{"formula": "Zn6Ag2B", "sg": "Fm-3m", "xc": "PET-MAD-S 1.6 (machine-learned potential)", "remark": "without LO-TO splitting", "highest phonon wavenumber at q = 0 (without LO–TO splitting) [cm⁻¹]": 523}
{"formula": "Ti3Nb3W2Al4", "sg": "I4/mmm", "xc": "r²SCAN-L", "near-Fermi-level density of states (DOS, window half-width ≈ 0.4 eV) [states/eV per atom]": 0.721, "E_mix (ref. Ti3WAl2 and Nb3WAl2, both P4/mmm) [meV atom⁻¹]": -7.597}
{"formula": "BeMgO2", "sg": "Pmc21", "xc": "mBEEF", "E_mix (ref. BeO and MgO, both P63mc) [meV atom⁻¹]": 81.75}
{"formula": "ErSi2", "sg": "I41/amd", "xc": "PBEsol", "average volume per atom [Å3/atom]": 18.1}
{"formula": "MoVZr2", "sg": "R-3m", "xc": "rev-vdW-DF2", "net magnetization [μ_B/atom]": 0.00}
{"formula": "Ir2CaO6", "sg": "P-31m", "xc": "PBEsol", "near-Fermi-level density of states (DOS, window half-width ≈ 0.2 eV) [states/eV per atom]": 0.737, "spin polarisation near the Fermi level [%]": 58.22, "VRH shear modulus G [GPa]": 41.38, "Young's modulus (Voigt–Reuss–Hill average) [GPa]": 109.5, "second-order elastic constant C11 [GPa]": 221.9, "second-order elastic constant C12 [GPa]": 134.2}
{"formula": "Nb2TiSrO8", "sg": "C2/m", "xc": "r2SCAN", "hole effective mass (harmonic mean over directions) [m₀]": 1.903}
{"formula": "LaCo2B2", "sg": "I4/mmm", "xc": "PBEsol", "ρλ product along [001] [10⁻¹⁶ Ω m²]": 10.77}
{"formula": "GaAl2B2P5", "sg": "Cm", "case": "+3% uniaxial strain along [010]", "xc": "r2SCAN", "min. optical phonon freq. at Γ (imag. as negative) [cm⁻¹]": 112.5}
{"formula": "PtFe", "sg": "Pmma", "measured": "PtFe (P4/mmm): saturation moment per atom = 1.7 μB (magnetization)", "xc": "AM05+SOC", "net magnetization [μ_B/atom]": 0.00}
{"formula": "ordered Rb0.5K0.5AuC2", "sg": "I4/mmm", "xc": "PBEsol+D3(BJ)", "remark": "doubtful", "average electron effective mass [m₀]": 0.48}
{"formula": "ZnS", "sg": "P3m1", "case": "-1.5% biaxial strain in the (10-10) plane", "xc": "PET-OMAD-S+D3(BJ) (machine-learned potential)", "min. optical phonon freq. at Γ (imag. as negative) [cm⁻¹]": 31.61}